Calculated properties

Q: What does r2SCAN give for K3NaCa(CN2)3 (space group R-3m)?
A: The volume is 15.2 Å³/atom.

Q: What does r2SCAN+rVV10 give for GaSeCl (space group P3m1)?
A: The volume is 25.7 Å³/atom.

Task: estimate the r2SCAN result for CuGa₂ (space group Fm3̄m).
Answer: volume 15.8 Å³/atom
Measurements on CuGa2 (P4/mmm) find a volume of 15.59 Å³/atom (diffraction).

Task: estimate the r2SCAN+rVV10 result for HgZnTe₂ (space group Ibam).
Answer: volume 29.8 Å³/atom

Q: What does r2SCAN+rVV10 give for W₂SiS₆ (space group Aem2)?
A: The volume is 22.8 Å³/atom.

Q: What does r2SCAN+rVV10 give for NbO₂ (space group I4₁/amd)?
A: The volume is 11.7 Å³/atom.
In experiments on NbO2 (I41/a), the volume is 11.69 Å³/atom (diffraction).

Q: What does r2SCAN give for Na₃LiMg₄Al₂(PO₄)₆ (space group C2)?
A: The volume is 9.8 Å³/atom.

Q: What does r2SCAN give for Ag₄MoO₄ (space group I4̄)?
A: The volume is 16.0 Å³/atom.